PBE gives I-Cu2WS4 (remark: doubtful: it includes the strain energy of another functional's geometry) an E_f of -0.44 eV/atom.
LDA predicts that a TaP(11-20) slab (P-6m2, no. 187) (11.6 Å thick film) has an E_vac − E_F of 4.47 eV.
HSE06 gives Al substituting for Cd (site 2 of 2) in Cd2MgZnTe4 (I-4) (1 in 8) a calculated widest gap in the density of states around E_F of 1.444 eV, a calculated HOMO-LUMO gap of 0.000 eV and a largest single-site spin moment (m_max) of 0.085 μB.
PBEsol gives a clinopyroxene MgGeO3(001) slab (7.6 Å thick film) a calculated energy gap of 1.78 eV. In experiments on bulk MgGeO3 (Pbca), the optical gap is 5.68 eV (polycrystal, 295 K, diffuse reflectance).
mBJ predicts that a neutral Na vacancy (V_Na) (3-fold site) in Na6PBi (P-6m2, no. 187) (calculated in a cell of 24 atoms) has a largest single-site spin moment (m_max) of 0.159 μB.
PBE+D3(BJ) predicts that Cl substituting for O (next to 1 Cd and 3 Sn) in CdSn2O3 (C2/m) (1 in 18) has a calculated widest gap in the density of states around E_F of 0.883 eV and a calculated HOMO-LUMO gap of 0.000 eV.
PBEsol gives a substitutional Ge impurity at the As site (Ge_As) (site 2 of 5) in In7P2As5 (R3m, no. 160) (doped with 20% germanium) (remark: doubtful) a net μ_spin per cell of 0.103 μB and a largest single-site spin moment (m_max) of 0.029 μB.
PBE+D3(BJ) gives a freestanding sheet of WMo2S6 (Cm, no. 8) (layer count 2) a calculated direct gap E_g,dir of 1.573 eV.
PBE gives Te substituting for Bi (next to 2 Li and 9 Na) in Na3Li3Bi2 (P-6m2) (1 in 6) a lattice parameter along the a axis of 5.157 Å, a c of 9.413 Å, a ⟨d⟩ from the doped site to its 11 NNs of 3.290 Å and a lattice volume change on a per-atom basis of 0.912 %.
PBEsol predicts that a freestanding sheet of SnScSbTe4 has an electron affinity χ of 4.26 eV.
PBEsol gives BaSrTiNbO6 (Pmmm) a bulk elastic modulus of 183 GPa.
LDA predicts that a ZrAlC2(110) slab (P4/mmm, no. 123) (6.8 Å thick film) has an E_vac − E_F of 4.55 eV.
PET-MAD-S 1.6 (machine-learned potential) gives TiGe3O8 (P3m1, no. 156) (remark: doubtful: the cell and its end members may not have kept one structure) an alloy formation enthalpy from the P63/mmc parent compounds TiO2 and GeO2 of -23.00 meV/atom.
PBEsol predicts that a neutral Ta vacancy (V_Ta) in a sheet of TaSe2 (calculated in a cell of 36 atoms) has an E_vac − E_F of 5.49 eV.
HSE06 gives wurtzite GaN ((0001) biaxial strain, ε_∥ = +2%) a calculated widest gap in the density of states around E_F of 2.943 eV and a calculated HOMO-LUMO gap of 2.943 eV. In the lab, unstrained GaN (2H, P63mc) shows a band gap of 3.4 eV.
r²SCAN predicts that the (110) surface of ZnO (P42/mnm) (17.6 Å film) has a mean nearest-neighbour distance of 1.916 Å, a slab thickness between the outermost nuclei of 15.40 Å and a minimum nearest-neighbour distance of 1.815 Å.
PBEsol predicts that a neutral Ga vacancy in GaScO3 (R32) (40-atom cell, from the pure elements) has an E_form of 9.26 eV.
r²SCAN predicts that a GeSi3C(010) slab (Cm, no. 8) (3.5 Å thick film) has an ionisation energy of 5.31 eV.
LDA predicts that a thin (010)-oriented layer of FeSb2 (t ≈ 13 Å, outermost Sb atoms replaced with As) has a net magnetization of 0.20 Bohr magnetons per atom.
optB88-vdW predicts that the neutral H interstitial (H_i) in beta-Si3N4 (Si-rich limit, 42-atom supercell) (remark: doubtful: it includes the strain energy of another functional's geometry) has an E_form of 3.90 eV.
r²SCAN predicts that a substitutional Ni impurity at the Be site (Ni_Be) in antifluorite Be2B (Fm-3m, no. 225) (substituted fraction x = 1/32) (remark: doubtful: it includes the strain energy of another functional's geometry) has a substitutional energy of -0.38 eV.
PBE predicts that a TiSi2-type TiGe2(010) slab (10.8 Å thick film) has an E_vac − E_F of 4.54 eV.
PBE gives a NaCl-type HfC(001) slab (11.6 Å thick film) an electronic density of states near the Fermi level (within about 0.2 eV) of 0.145 states/eV per atom.
SevenNet-0 (machine-learned potential) predicts that thortveitite-type Cd2As2O7 (C2/m) has a mean atomic volume of 14.5 A^3/atom. Experiment gives it a volume of 13.55 Å³/atom (293 K, diffraction).
LDA gives Rb2AgBiBr6 (P4/mmm) (remark: doubtful) an electronic density of states near the Fermi level (within about 0.4 eV) of 0.115 states/eV per atom.
PBEsol gives a thin (110)-oriented layer of InTe (ca. 13 Å thick) a calculated energy gap of 0.00 eV.
LDA gives CdSnAsP (I212121) a mean atomic volume of 26.1 A^3/atom.
PET-OMAD-S+D3(BJ) (machine-learned potential) predicts that BiSbSe2Te (R3m) has a C44 of 40.63 GPa and a polycrystalline Poisson's ratio ν (Hill average) of 0.289.
BLYP predicts that Sn3Si (P-4m2, no. 115) has a mean atomic volume of 34.6 A^3/atom.
r²SCAN gives CsSeO4 (I41/amd, no. 141) a mean atomic volume of 20.1 A^3/atom.
PBEsol gives a neutral As vacancy (6-fold site) in Sc2ZrAs2Se2 (Pmmm) (28-atom cell) a mean outward relaxation of the nearest neighbours around the defect of 0.033 Å and a maximum atomic displacement in the host lattice of 0.075 Å.
PBEsol gives an YAgTe2(100) slab (P-421m, no. 113) (17.3 Å thick film) a mean nearest-neighbour distance of 2.828 Å, a slab thickness between the outermost nuclei of 17.33 Å and a minimum nearest-neighbour distance of 2.683 Å.